Simulation summary

CaCu5 (space group P6/mmm), (10-10) surface
functional: r2SCAN
surface energy per unit area: 1.26 J/m2

CdI2-type MgI₂
functional: r2SCAN+rVV10
ρ: 4.48 g/cm³
energy above the convex hull of competing phases: -656 meV atom⁻¹
experimental value: density 4.43 g/cm³ (298 K)

KCuS (space group Pnma)
functional: r2SCAN
volume: 29.4 A^3/atom

Zr₂SnH₃ (space group P3̄m1)
functional: r2SCAN
magnetization M: 0.00 μ_B/atom

CuGaO2 with 5% CuAlO2, doped with 10^19.6 cm⁻³ Mg, grown at 650 °C with anion share 0.5 and copper share 1 and 10^0 bar of hydrogen, annealed at 500 °C
functional: our DFT code (r2SCAN)
remark: hydrogen from H2 or its compound with the anion, whichever gives it the lower chemical potential; in holes, at the solubility limit
log10 of the doping limit per cubic centimeter: 21.36

Y₃MgNi₂Cu (space group Pmmn)
functional: r2SCAN
ρ: 5.32 g/cm³
energy above the convex hull of competing phases: 70 meV atom⁻¹
cohesive energy of the solid: 4.13 eV per atom
N(E_F): 0.71 per eV per atom

ordered Hf₀.₅Zr₀.₅O (space group P321)
functional: r2SCAN
ρ: 9.90 g/cm³
cohesive energy of the solid: 7.28 eV per atom
N(E_F): 0.02 per eV per atom

BaLaS₂ (space group R3̄m), (101̄4) face
functional: PBE
surface energy per unit area: 0.43 J/m2

Lu₃Ir (space group Pnma)
functional: r2SCAN
E_form: -0.66 eV per atom

Ca₂(PF₆)₂ClF (space group P1̄)
functional: r2SCAN
volume: 13.2 A^3/atom

LaUS₂ (space group R3̄m)
functional: r2SCAN
volume: 23.9 A^3/atom

RuAl₃ (space group P6₃/mmc)
functional: r2SCAN
volume: 15.2 A^3/atom

TiNb₇B₈S₈ (space group P3m1)
functional: r2SCAN
ρ: 4.96 g/cm³
cohesive energy of the solid: 6.18 eV per atom
N(E_F): 0.19 per eV per atom

CePH (space group P6₃/mmc)
functional: r2SCAN+rVV10
E_form: -1.13 eV per atom

GaN, doped with 10^15 cm⁻³ Mg, grown at 750 °C with anion share 1 and 10^−2 bar of hydrogen
functional: VASP (PBEsol with hybrid band edges)
remark: hydrogen from H2 or its compound with the anion, whichever gives it the lower chemical potential
acceptor ionisation energy: 0.529 eV

GdRh₂B₂C (space group I4/mmm)
functional: r2SCAN
ρ: 8.88 g/cm³
energy above the convex hull of competing phases: -9 meV atom⁻¹
cohesive energy of the solid: 6.47 eV per atom
N(E_F): 0.33 per eV per atom

SnGeO3 (space group R-3)
functional: vdW-DF3-opt2
ρ: 5.26 g/cm³
energy above the convex hull of competing phases: -21 meV atom⁻¹

Y₅Pd₂Cd (space group I4/mcm)
functional: r2SCAN
E_form: -0.56 eV per atom

ZnAlF₅ (space group C2/c)
functional: r2SCAN, with faces that PET-OMat relaxed and DFT didn't
E_form (5 nm NP, MLFF-only slab relaxation): -3.232 eV per atom

ZnTh2N2 (space group I4/mmm)
functional: r2SCAN
volume: 21.3 A^3/atom

wurtz-stannite Li₂CdGeS₄
functional: r2SCAN
volume: 21.3 A^3/atom
experimental value: volume 21.10 Å³/atom (296 K, diffraction)

Co₂PtCu (space group R3̄m)
functional: r2SCAN
remark: the magnetic order is undecided
maximum local magnetic moment: 2.07 Bohr magnetons
magnetization: 0.98 T
unsigned degree of spin polarisation at E_F: 43 %

LaAlN₂ (space group I4̄2d)
functional: r2SCAN+rVV10
calculated E_g: 2.54 eV

LaNiCu (space group P6̄m2)
functional: r2SCAN
volume: 19.8 A^3/atom